| compound | symmetry | method | result | experimental value |
|---|---|---|---|---|
| orthorhombic KClO₄ | - | AFQMC on the volume (with the RPA's size correction and r²SCAN's curve) | V0 (AFQMC) 14.51 Å^3/atom | volume 14.80 Å³/atom (120 K, diffraction) |
| cubic K₂CsSb | - | AFQMC on the volume (with the RPA's size correction and r²SCAN+rVV10's curve) | V0 (AFQMC) 38.98 Å^3/atom; bulk modulus from auxiliary-field quantum Monte Carlo 15 GPa | - |
| SrH₂O | P2₁/m, #11 | AFQMC on the volume (with the RPA's size correction) | V0 (AFQMC) 13.89 Å^3/atom; relative AFQMC correction to the equilibrium volume -1.6 %; bulk modulus from auxiliary-field quantum Monte Carlo 32.4 GPa | - |
| GaMg₂SbN₄ | Pc, #7 | AFQMC on the volume (with the RPA's size correction) | V0 (AFQMC) 12.95 Å^3/atom; relative AFQMC correction to the equilibrium volume 0.5 %; bulk modulus from auxiliary-field quantum Monte Carlo 135.4 GPa | - |
| AgGaTe2 | I-42d | AFQMC on the volume (with the RPA's size correction) | V0 (AFQMC) 30.12 Å^3/atom; relative AFQMC correction to the equilibrium volume -2.0 %; bulk modulus from auxiliary-field quantum Monte Carlo 49 GPa | volume 29.51 Å³/atom (diffraction), bulk modulus 35.7 GPa (chalcopyrite) |
| CaB₂C₄ | Amm2, #38 | AFQMC on the volume (with the RPA's size correction) | V0 (AFQMC) 11.41 Å^3/atom; relative AFQMC correction to the equilibrium volume 0.7 %; bulk modulus from auxiliary-field quantum Monte Carlo 112.6 GPa | - |
| MgTeF₆ | R-3, #148 | AFQMC on the volume (with the RPA's size correction) | V0 (AFQMC) 14.42 Å^3/atom; relative AFQMC correction to the equilibrium volume 0.7 % | - |